First-principles data

According to PET-MAD-S 1.6 (machine-learned potential), CsCl-type ScAg (under 10 GPa) has a volume of 18.1 Å³/atom. In the lab, ScAg (Pm-3m) at ambient pressure shows a volume of 19.86 Å³/atom (diffraction). According to DFT-PBEsol, zinc germanium dinitride (ZnGeN2) (space group R-3m) (-0.5% (0001) biaxial strain) has a bulk modulus of 224 GPa. At the DFT (LDA) level, β-carborundum (-3% axial strain along [001] at fixed cross-section) shows a calculated smallest direct gap of 4.550 eV. In the lab, unstrained SiC (cubic, F-43m) shows a smallest direct gap of 6.0 eV (300 K). At the DFT-PBEsol level, K4I3F (space group Pm-3m) shows a density of 2.935 g/cm³, a mean distance to the nearest neighbour of 3.401 Å, a lattice constant a of 6.802 Å, a mean distance from I to its 6 nearest neighbours of 3.401 Å and a mean distance from F to its 6 nearest neighbours of 3.401 Å.